First-principles data

| Crystal | Symmetry | Case | lab value | Method | Remark | Result |
|---|---|---|---|---|---|---|
| MgHfRhGa | F-43m | - | - | PBEsol+SOC | - | density of states within about 0.2 eV of the Fermi energy 0.503 states/eV per atom |
| LiScS₂ | R3m, rhombohedral | - | - | DD-PBE0+SOC | - | calculated minimum direct energy gap 3.806 eV |
| Cu₃KO₂ | P3̄m1, trigonal | - | - | AM05 | - | mean atomic volume 18.3 Å³/atom |
| Sr2Zn2O2SeTe | P3m1 | - | - | Hartree-Fock | - | calculated minimum direct energy gap 7.904 eV |
| In₄GeSb₂S | I4̄2m, tetragonal | - | - | DFT-HSE06 | doubtful: the gap is so narrow that the bands may be inverted | average electron effective mass 0.02 m₀ |
| AlNbZrC | P6₃mc, hexagonal | - | - | DFT-r2SCAN | - | mean atomic volume 15.8 Å³/atom |
| ZrMgO₃ | R32, rhombohedral | - | - | DFT-PBEsol | - | lowest zone-centre optic mode frequency (negative when imaginary) 195.8 cm⁻¹; lattice thermal conductivity at room temperature, averaged over x, y and z 8.944 W/(m·K); lattice thermal conductivity perpendicular to the c axis at room temperature 8.116 W/(m·K); c-axis phonon thermal conductivity κ_ph at room temperature 10.60 W/(m·K); isotropic average of the lattice thermal conductivity tensor at room temperature in the absence of isotopic disorder 9.034 W/(m·K) |
| Hg₂Cu₂MgSr | P3̄m1, trigonal | - | - | DFT-HSE06 | - | bulk elastic modulus 50 GPa |
| GaNiY | P6₃/mmc, hexagonal | - | - | DFT-r2SCAN | - | bulk elastic modulus 94 GPa |
| ThNa₂As₂ | P3̄m1, trigonal | - | - | DFT-PBEsol | doubtful | m_h* (harmonic average over directions) 0.914 m₀ |
| Pd7Au | Fm-3m | - | - | GFN1-xTB (tight binding) | without LO-TO splitting | ω_max(Γ) 190 cm⁻¹ |
| zinc-blende InSb | F-43m | +2% uniaxial strain along [110] | unstrained InSb (F-43m): highest zone-centre phonon 179.5 cm⁻¹ (300 K, THz-TDS and far-FTIR reflectivity) | DFT-PBEsol | without LO-TO splitting | ω_max(Γ) 173 cm⁻¹ |
| AgAuMg₂ | Fm3̄m, cubic | - | - | DFT (LDA) | - | mean atomic volume 16.7 Å³/atom |
| FePdNi2B2 | Fmm2 | - | - | DFT-HSE06 | not the ground state | density of states within about 0.4 eV of the Fermi energy 0.323 states/eV per atom; spin polarization near the Fermi level -32.41 %; largest atomic spin magnetic moment 3.221 μ_B |
| InGaAl2N4 | I-42m | +2.4% biaxial strain in the (001) plane, other dimensions held | - | DFT-r2SCAN | - | strain energy per atom 16.44 meV atom⁻¹; half-trace of the in-plane stress tensor (compression negative) 9.114 GPa |
| Er2CuAu | Fm-3m | - | - | DFT-r2SCAN | - | formation energy -0.80 eV/atom |
| Ga₂Al₄Ca₃ | P6̄2m, hexagonal | - | - | SCAN+rVV10 | - | mean atomic volume 21.4 Å³/atom |
| Ga₂Au₂Te₃Se | C2, monoclinic | -3.6% (001) biaxial strain, out-of-plane dimension fixed | - | DFT-HSE06 | - | calculated minimum direct energy gap 0.526 eV |
| Mo₂Ti₂S₅Se₃ | P3m1, trigonal | +3.38% [112̄0]/[11̄00] shear strain | - | BEEF-vdW | - | calculated bandgap energy 0.00 eV |
| Al₂In₂P₃Sb | Pmm2, orthorhombic | - | - | SCAN | doubtful | m_h* (harmonic average over directions) 0.315 m₀ |
| SiGeO₄ | I4₁md, tetragonal | - | - | r2SCAN+rVV10 | - | mean atomic volume 8.5 Å³/atom |
| tetragonal SrC₂ | I4/mmm, tetragonal | under biaxial strain of -1.2% in the (110) plane | unstrained SrC2 (I4/mmm): highest zone-centre phonon 1852 cm⁻¹ (Raman) | DFT-PBEsol | without LO-TO splitting | ω_max(Γ) 1876 cm⁻¹ |
| GaCuC₄P₂N₂ | Cmm2, orthorhombic | - | - | DFT-PBEsol | - | formation energy 0.75 eV/atom |
| Ca₄ClF₇ | Pm, monoclinic | - | - | DFT-HSE06 | - | calculated bandgap energy 7.34 eV |